Calculated properties

| crystal | symmetry | case | functional | remark | result | measured |
|---|---|---|---|---|---|---|
| Rh₃W(001) surface | Pmmn | 14.2 Å film | HSEsol | doubtful: it includes the strain energy of another functional's geometry | surface energy γ 2.94 J/m2 | - |
| fluorite calcium fluoride | - | Cu_Ca center, 1 in 8 | PBE0 | - | calculated largest energy gap near the Fermi level 5.731 eV; calculated energy gap between occupied and unoccupied states 5.731 eV; net μ_spin per cell 1 μB; maximum local spin moment 0.852 μB | undoped CaF2 (Fm-3m): band gap = 12.0 eV (298 K) |
| Nb₂Ta₃C₅(010) surface | Immm | 8.9 Å film | PBEsol | - | electron work function 3.59 eV | - |
| Zr3Pd12In | P4/mmm | neutral Zr vacancy (site 2 of 2), 32-atom cell | r2SCAN | - | DOS near EF (about ±0.4 eV) 0.512 states/eV per atom | - |
| MoVS3Se | P1 | - | rVV10 | - | DOS near EF (about ±0.4 eV) 0.586 states/eV per atom | - |
| PdZrWSe6 | - | sheet | r2SCAN+SOC | - | DOS near EF (about ±0.4 eV) 0.251 states/eV per atom | - |
| 413 MAX phase AlTi₄N₃ | - | Fe_Ti center (6-fold site), 4.17% Fe | PBEsol | doubtful: the moment doesn't fit the electron count, so bands are partly filled on this k-mesh | net μ_spin per cell 4.318 μB; maximum local spin moment 3.026 μB | - |
| Mo₂BiYN₆ | C2/c | - | r2SCAN | - | strong optical absorption onset E_onset at 10 μm⁻¹ 2.350 eV; R(589 nm) 33.34 %; refractive index at 589 nm 3.729; refractive index at 193 nm 2.006; 193 nm extinction coefficient 2.004 | - |
| fluorite-type americium dioxide | - | - | HSE12s | - | maximum local spin moment 5.004 μB | - |
| Sc5Bi3SbTe | Cm | - | MACE-MPA-0 (machine-learned potential) | - | vt (polycrystal) 2.348 km/s; ΘD (elastic) 259.5 K | - |
| NiFeTi₄ | - | (110) surface slab, about 8 Å thick | HSE06 | - | DOS near EF (about ±0.2 eV) 0.674 states/eV per atom | - |
| Ni₄ZrP₂(001) surface | P4₂/mnm | 7.1 Å film | PBEsol | - | electron work function 4.60 eV | - |
| Al₅Co₂RhRu₂ | Pm | - | r2SCAN | - | mean interatomic distance between ruthenium and its 8 nearest neighbouring atoms 2.537 Å; mean interatomic distance between rhodium and its 8 nearest neighbouring atoms 2.571 Å | - |
| ZrHf₄STe₉ | Cm | 2D sheet, 2 layers | LDA | - | electron work function 5.04 eV | - |
| Al₂AsSb(112̄0) surface | P3m1 | 6.3 Å film | PBEsol | - | VBM depth below vacuum 5.13 eV | - |
| ZnCuSrGe₂(100) surface | P4/nmm | 8.6 Å film | PBEsol | doubtful | DOS near EF (about ±0.2 eV) 0.479 states/eV per atom | - |
| Fe2Al3 | I4/mmm | - | MACE-MPA-0 (machine-learned potential) | - | E_form -0.33 eV atom⁻¹ | - |
| InTeS₂(112̄0) surface | R3̄m | 7.5 Å film | r2SCAN | - | electron work function 4.51 eV | - |
| YGe₂TaO₈ | I4̄m2 | Zr_Y center, 1 in 4 | B3PW91 | doubtful | net μ_spin per cell 0.250 μB; maximum local spin moment 0.050 μB | - |
| Ba2InReO6 | Fm-3m | Zn substituting for In, 1 in 4 | r2SCAN | - | unit-cell edge length a 8.214 Å; ⟨d⟩ from the doped site to its 6 NNs 2.163 Å; per-atom volume change ΔV/V0 -1.106 % | - |
| InAgPd₂Sc₄(101̄0) surface | R3̄m | 5.5 Å film | r2SCAN+rVV10 | doubtful: it includes the strain energy of another functional's geometry | surface energy γ 1.51 J/m2 | - |
| AlGa₄P₄As(100) surface | I4̄m2 | 7.8 Å film | r2SCAN+D3(BJ) | doubtful: it includes the strain energy of another functional's geometry | surface energy γ 1.03 J/m2 | - |
| Al₂InBN₄ | P4̄2m | Ti_In center, 1 in 8 | LDA | doubtful: the moment doesn't fit the electron count, so bands are partly filled on this k-mesh | net μ_spin per cell 0.703 μB; maximum local spin moment 0.135 μB | - |
| TiZr₃O₈ | Cmmm | - | r2SCAN | - | volume per atom 12.2 Å³/atom | - |
| Ti₇HfC₂N₂ | Pmm2 | Si_C center (site 2 of 2), 1 in 8 | r2SCAN | - | unit-cell edge length a 3.144 Å; b-axis length 7.057 Å; unit cell dimension c 7.244 Å; ⟨d⟩ from the doped site to its 6 NNs 2.350 Å; per-atom volume change ΔV/V0 2.386 % | - |
| Mo₅S₇SeTe₂ | - | I_Te center (site 2 of 2) in a sheet, 16.7% I | WC | - | net μ_spin per cell 1 μB; maximum local spin moment 0.513 μB | - |
| wolframite-type GaTaO4 | P2/c | Ni substituting for Ga, 25% Ni | r2SCAN+rVV10 | - | calculated largest energy gap near the Fermi level 1.533 eV; calculated energy gap between occupied and unoccupied states 0.441 eV | undoped GaTaO4 (P2/c): band gap = 4.61 eV (powder, diffuse reflectance) |
| ZnPbS₂ | P3m1 | v_Pb× center (4-fold site), 32-atom cell | LDA | doubtful | net μ_spin per cell 0.444 μB; maximum local spin moment 0.148 μB | - |
| InAlSe2 | C2/c | (001) surface, 9.8 Å film | PBEsol | - | surface energy γ 0.51 J/m2 | - |
| MoWV₂Te₈ | P3m1 | Nb_Mo center, 1 in 4 | rVV10 | doubtful: the moment doesn't fit the electron count, so bands are partly filled on this k-mesh | net μ_spin per cell 7.564 μB; maximum local spin moment 1.037 μB | - |
| InAu₅ | P2/m | - | r2SCAN | - | unit-cell edge length a 4.156 Å; b-axis length 4.146 Å; unit cell dimension c 6.612 Å; density ρ 16.82 g/cm^3; avg. NN distance rNN 2.914 Å; β (conventional cell) 107.7 deg | - |
| cubic potassium hexabromoiridate(IV) | - | (111) slab, 11.7 Å film | r2SCAN+SOC | doubtful: it includes the strain energy of another functional's geometry | surface energy γ 0.09 J/m2 | - |